DFT results

L12 Ir3Ti (space group Pm-3m) by SOGGA -> volume 14 Å³/atom [experimental value: volume 14.21 Å³/atom (diffraction)]
Ba2CPNIBr (space group Cm), periodic 1/1 multilayer by DFT (LDA) -> volume 30 Å³/atom
CsBrCl2 (space group R-3m) by PBEsol+D3 -> volume 31 Å³/atom
AuAgTi2 (space group P2/m), periodic 4/4 multilayer by HISS (remark: doubtful) -> volume 17 Å³/atom
ordered Sr0.5Ca0.5Pd2Al (space group P21/m), periodic 2/2 multilayer by DFT (r2SCAN) -> volume 21 Å³/atom
Mg4HgCdS2Te3Se (space group Cm), periodic 1/1 multilayer by DFT (r2SCAN) -> volume 29 Å³/atom
WIr5 (space group Cmmm) by SevenNet-0 (machine-learned potential) -> volume 15 Å³/atom
MoAs (space group P-6m2) by DFT-PBEsol -> volume 16 Å³/atom
SmLiTe2 (space group R-3m) by SevenNet-l3i5 (machine-learned potential) -> volume 30 Å³/atom
ordered HgSn0.5Ge0.5As2 (space group I-4) by DFT (r2SCAN) -> volume 27 Å³/atom
PtIrRh6 (space group P4/nmm), periodic 2/2 multilayer by PET-MAD-S 1.6 (machine-learned potential) -> volume 14 Å³/atom
In2Sc6CN (space group P4/mmm), periodic 2/2 multilayer by MACE-MPA-0 (machine-learned potential) -> volume 18 Å³/atom
AlPt2Ca2 (space group Immm) by PET-OMAD-S (machine-learned potential) -> volume 21 Å³/atom
Zn2NiCoSc2 (space group Pmma), periodic 1/1 multilayer by DFT-PBEsol -> volume 14 Å³/atom
AlPtW (space group P4/nmm) by DFT-PBEsol -> volume 15 Å³/atom
In2S (space group R-3m) by DFT-PBEsol -> volume 24 Å³/atom